## ordered CdS0.5Se0.5 [P3m1], +2.25% biaxial strain in the (0001) plane
SevenNet-l3i5 (machine-learned potential) results
softest optical mode frequency at q = 0 (negative if unstable): 39.57 1/cm

## ordered InTe0.25Se0.5S0.25 [R3m]
DFT-LDA results
remark: doubtful: it includes the strain energy of another functional's geometry
ΔE_f: -0.45 eV per atom

## ordered W0.5Mo0.5Te2, 2D form, +2% uniaxial strain along a shortest lattice vector, other dimensions held
DFT (PBEsol) results
mean nearest-neighbour distance: 2.731 Å
distance between the outermost atomic planes: 4.116 Å
smallest first-neighbour distance of tungsten: 2.693 Å
d_max from W to its first coordination shell: 2.849 Å

## B3Al5N8 [Pm]
DFT (PBEsol) results
remark: doubtful
electron effective mass m*: 0.88 m₀

## PbSi2N4 [Pm], at 10 GPa
GLLB-SC results
m_h* (harmonic average over directions): 1.055 m₀

## CsCl-type CdAg
DFT (PBEsol) results
B_0: 100 GPa

## Os [P63/mmc], at 5 GPa
PET-MAD-S 1.6 (machine-learned potential) results
V/N: 13.9 A^3/atom
experiment: Os (P63/mmc) at ambient pressure: volume = 13.98 Å³/atom (diffraction)

## GeSi9 [R3m]
Tersoff (force field) results
B_0: 95 GPa

## Na3AgS2 [Ibam]
RPBE results
remark: doubtful
m_h* (harmonic average over directions): 1.496 m₀

## tetragonal strontium bismuth tantalate, at 2 GPa
mBJ results
remark: doubtful
m_h* (harmonic average over directions): 1.820 m₀

## CuGe2SnO5 [P3m1], +0.5% biaxial strain in the (0001) plane
DFT-LDA results
D(E) averaged from about 0.2 eV below to about 0.2 eV above E_F: 0.256 states/eV per atom
spin polarization near E_F: -47.50 %
max. atomic spin moment m_s: 0.155 Bohr magnetons

## SnWO5 [Pmm2], at 4 GPa
r2SCAN meta-GGA results
cell parameter a: 3.794 Å
lattice parameter b: 13.31 Å
length of lattice vector c: 3.803 Å
density: 6.614 g/cm3
mean nearest-neighbour distance: 1.876 Å
smallest first-neighbour distance of oxygen: 1.773 Å